## ferroelectric orthorhombic ZrO2
HSE03 results
theoretical band gap: 5.26 eV
observed: ZrO2 (phase not stated): band gap 5.8 eV (indirect)

## ilmenite MgSnO3
revPBE+D3(BJ) results
theoretical band gap: 2.83 eV
observed: MgSnO3 (phase not stated): optical gap 3.38 eV (film, direct allowed, spray-deposited from 1:1 Mg:Sn solution, annealed at 500 C, Tauc plot)

## orthorhombic Ga3P2As (space group Imm2), (010) facet, 11.7 Å slab
HSE06@PBE results
theoretical band gap: 1.53 eV

## monoclinic CoNiSi2 (space group P2_1), (100) facet, 8.8 Å slab
GGA-PBEsol results
theoretical band gap: 0.00 eV

## wurtzite ZnO, (10-10) facet, 11.4 Å slab
GGA-PBE results
theoretical band gap: 0.92 eV
observed: bulk ZnO (P63mc): band gap 3.2 eV (300 K)

## Fe3NiB2 (space group Fmm2), (110) surface, 5.3 Å film
GGA-PBE results
theoretical band gap: 0.00 eV

## monoclinic Mg2ZnCl6 (space group C2/m), sheet, thickness of 2 layers
HSE06@PBE results
theoretical band gap: 6.37 eV

## 2H-ZnS, (10-10) facet, 13.1 Å slab
HSE06@PBE results
theoretical band gap: 3.48 eV
observed: bulk ZnS (2H, P63mc): band gap 3.91 eV (2 K, gap at Gamma)

## tetragonal FeCoNi (space group I4mm), (100) facet, 6.2 Å slab
LDA results
theoretical band gap: 0.00 eV

## rhombohedral CdZnSSe (space group R3m), (11-20) facet, 12.0 Å slab
HSE06@PBE results
theoretical band gap: 2.35 eV
observed: Cd0.5Zn0.5S0.5Se0.5 (wurtzite, P63mc): band gap 2.43 eV (film, 300 K, optical transmission)

## monoclinic MoVS3Te (space group Pm), sheet, thickness of 2 layers
PBE+D3(BJ) results
theoretical band gap: 0.00 eV

## L21 Ru2FeSi, (110) facet, 6.3 Å slab
GGA-PBE results
theoretical band gap: 0.00 eV